First-principles data

When monoclinic ordered KAg₂Cl₂I₀.₅Br₀.₅ (No. 6) is calculated with AM05, the effective mass of electrons is 0.45 m_0. When the (1 1 0) surface of cubic AsTl (No. 216) (13.5 Å thick) is calculated with r2SCAN (remark: doubtful: it includes the strain energy of another functional's geometry), the E_surf is 0.4 J/m². We ran AM05 on neutral antisite Pd on the Zn sublattice (Pd_{Zn}) in orthorhombic Al₄PdZn (No. 23) (in-plane strain: -1.2% biaxial, plane: (100), cell size: 24 atoms, μi = μi(pure element)) (remark: doubtful: it includes the strain energy of another functional's geometry) and found that its E_f is -1.5 eV. We ran PBEsol on Bi2O2Se (I4/mmm) and found that its ΔHf is -1.1 eV per atom. In the lab, it shows a formation enthalpy of -437.7 kJ/mol (298 K, temperature dependence of measured decomposition pressure). When a (100) thin film of tungsten phosphide (WP) (approx. thickness 9 Å, N instead of the outermost P) is calculated with PBE, the mean NN distance is 2.228 angstrom, the thickness between the outermost atoms is 7.663 angstrom and the nearest-neighbor distance between a substituted site and the rest of the film is 1.932 angstrom. We ran r2SCAN on the neutral P vacancy (V_{P}) (site 2 of 2) in orthorhombic ordered AlP₀.₄As₀.₄Sb₀.₂ (No. 44) (supercell of 30 atoms) and found that its average displacement of first-nearest-neighbor atoms away from the defect site is -0.150 angstrom and its largest displacement of a host atom is 0.223 angstrom. When the (0 1 0) surface of orthorhombic ordered PdGe₀.₅Si₀.₅ (No. 26) (18.5 Å thick) is calculated with PBEsol, the E_surf is 1.8 J/m². When Ga replacing Zn (Ga_{Zn}) (next to 1 S and 3 Se) in hexagonal ordered ZnS₀.₅Se₀.₅ (No. 186) (site fraction 1/16) is calculated with r2SCAN, the lattice parameter along the a axis is 3.917 angstrom, the unit cell dimension c is 12.89 angstrom, the mean distance between the dopant and its 4 nearest neighbours is 2.504 angstrom and the relative change in mean atomic volume is 1.381 %. We ran SCAN on the (100) surface of MgTaNbO6 (P-421m) (9.5 Å film) and found that its E_vac − E_CBM is 5.1 eV. When the (100) surface of baddeleyite-type TiO2 (P21/c) (9.4 Å film) is calculated with r2SCAN, the E_vac − E_CBM is 5.2 eV. In the lab, TiO2 (phase not stated) shows an electron affinity of 4.2 eV (approximate, solar cell photoanode). We ran PBE on the (112̄0) surface of rhombohedral copper chromium disulfide (CuCrS₂) (No. 160) (5.2 Å thick) (remark: doubtful: it includes the strain energy of another functional's geometry) and found that its E_surf is 0.7 J/m². We ran HSE06@PBE on quartz (silica) (No. 152) and found that its calculated direct gap Eg,dir is 7.987 eV. In experiments on SiO2 (P42/mnm), the optical gap is 8.75 eV (single crystal, 290 K, optical absorption threshold). When the (111) surface of CaCl2 (Fm-3m) (7.6 Å film) is calculated with HSE06@PBE, the E_vac − E_VBM is 8.3 eV. When the neutral Sn vacancy (V_{Sn}) (site 2 of 2) in monoclinic AuPdSn₈ (No. 5) (supercell of 30 atoms) is calculated with r2SCAN, the electronic DOS in a window of about ±0.4 eV centered on the Fermi energy is 0.424 states/eV per atom. When monoclinic ordered RuGe₀.₅Si₀.₅ (No. 4) is calculated with r2SCAN, the calculated direct gap Eg,dir is 0.373 eV. Measurements on RuGe0.5Si0.5 (alloy, P213) find a band gap of 0.2 eV (electrical transport). When Pb2Sn2Te3Se (I4/mmm) is calculated with PET-OMat-S (machine-learned potential), the volume is 33 Å^3/atom. We ran PBE on the (112̄0) surface of hexagonal ordered Sn₀.₅Ge₀.₅ (No. 194) (6.2 Å thick) and found that its work function is 4.4 eV. We ran LDA on the (1 0 0) surface of tetragonal AgCuSn (No. 139) (6.2 Å thick) (remark: doubtful: the cells may differ in a second way, such as a distortion that only some of them made, so their differences needn't come from the stated change) and found that its electronic DOS in a window of about ±0.2 eV centered on the Fermi energy is 0.395 states/eV per atom. We ran r2SCAN on tetragonal bismuth vanadate (BiVO₄) (No. 125) (remark: doubtful) and found that its effective mass of electrons is 0.93 m_0. When trigonal SeTeW (No. 164) is calculated with LDA, the calculated direct gap Eg,dir is 1.286 eV. When the (001) surface of TaW6 (C2/m) (14.0 Å film) is calculated with r2SCAN, the electronic DOS in a window of about ±0.2 eV centered on the Fermi energy is 0.523 states/eV per atom. When rhombohedral ordered Mg₀.₅Hg₀.₅Se (No. 160) is calculated with AM05, the volume is 28 Å^3/atom. When a (111) film of Nb (about 8 Å thick, with Ta for the outermost Nb) is calculated with r2SCAN, the work function is 3.8 eV. We ran PBE on the (0 0 1) surface of rock-salt lead selenide (No. 225) (9.3 Å thick) and found that its calculated direct gap Eg,dir is 0.813 eV. Experiment gives bulk PbSe (rocksalt, Fm-3m) a smallest direct gap of 0.29 eV (300 K).